Simulation summary

[PBE] SrCaZr2O6 in P4/mmm (remark: without LO-TO splitting): highest zone-center phonon = 776 cm⁻¹
[PBE] WMoSe3Te, sheet, -1.5% uniaxial strain along a shortest lattice vector (remark: doubtful): electron affinity = 3.92 eV
[PBE] Zr3Ge3N8 in Imm2: electron effective mass = 0.26 electron masses
[PET-OMAD-S (machine-learned potential)] ZrMoGeSi3 in Amm2: volume = 15.0 Å³ per atom
[LDA] ZrTiN2 in P2/m, -1.2% uniaxial strain along [001]: density of states within about 0.4 eV of the Fermi level = 0.369 states/eV per atom
[PBE] La2Ru3Fe3Si4 in P2/m: formation energy = -0.54 eV per atom
[PBE] Sc2FeSi2 in C2/m: volume = 16.3 Å³ per atom
[HSE06] MgZnO2 in Cm, Cm order with 56% unlike pairs: computed band gap = 3.69 eV; vs experiment: Mg0.5Zn0.5O (alloy): band gap = 4.5 eV (film, metastable solid solution)
[BLYP] AlNbO4 in P-421m: computed band gap = 2.62 eV
[PET-OMat-S (machine-learned potential)] CoAgAl2 in P4/mmm: lowest optical phonon at the zone centre (negative if imaginary) = 81.86 cm⁻¹
[MACE-MPA-0 (machine-learned potential)] Y2HfTiO7 in C2/m, C2/m order with 100% unlike pairs: bulk modulus = 113 GPa
[PET-OMat-S (machine-learned potential)] CrNbC in P2/m: lowest optical phonon at the zone centre (negative if imaginary) = 168.9 cm⁻¹
[PBEsol] Sn5Se2Te3 in R-3m, +1.2% uniaxial strain along [0001]: volume = 29.2 Å³ per atom
[PET-OMat-S (machine-learned potential)] Mn2STe in Cm (remark: without LO-TO splitting): highest zone-center phonon = 265 cm⁻¹
[PET-MAD-S 1.6 (machine-learned potential)] ZrMoC in P31m: volume = 14.5 Å³ per atom
[revPBE] MgO in P42/mnm: computed smallest direct gap = 3.674 eV; vs experiment: MgO (rocksalt, Fm-3m): band gap = 7.5 eV (approximate value)
[PBE0@PBE] Bi3AsSe3 in R3m, on the lattice of Tl3AsSe3: computed smallest direct gap = 2.026 eV
[MACE-MPA-0 (machine-learned potential)] Fe3Co6InAl2 in Immm, -1.2% biaxial strain in the (001) plane: volume = 12.0 Å³ per atom
[PBE] TaNbC in P3m1, P3m1 order with 30% unlike pairs: density = 11.27 g/cm³, mean distance to the nearest neighbour = 2.195 Å, lattice constant a = 3.127 Å, lattice constant c = 24.88 Å
[PBEsol] NaTiNBr in R3m: lattice constant a = 3.310 Å, lattice constant c = 20.00 Å, density = 4.325 g/cm³, mean distance to the nearest neighbour = 2.357 Å, shortest distance from N to its first shell of neighbours = 2.030 Å, longest distance from N to its first shell of neighbours = 2.030 Å
[B3LYP] HfZrO4 in P-4m2: computed band gap = 6.20 eV
[PBEsol] Ga2InN3 in P-3m1: lowest optical phonon at the zone centre (negative if imaginary) = 106.1 cm⁻¹, mean electronic relative permittivity = 9.053, long-wavelength refractive index (mean over directions) = 3.009; vs experiment: Ga2InN3 (alloy, P63mc): electronic permittivity = 5.48 (film, NIR-UV spectroscopic ellipsometry)
[LDA] MoAsI in R3m, +2% uniaxial strain along [1-100]: computed band gap = 0.00 eV
[PBE] Ba2ZrPbO6 in P4/mmm, +1.5% biaxial strain in the (001) plane: lattice constant a = 4.359 Å, lattice constant c = 8.481 Å, density = 6.896 g/cm³, mean distance to the nearest neighbour = 2.314 Å, shortest distance from Zr to its first shell of neighbours = 2.065 Å, longest distance from Zr to its first shell of neighbours = 2.179 Å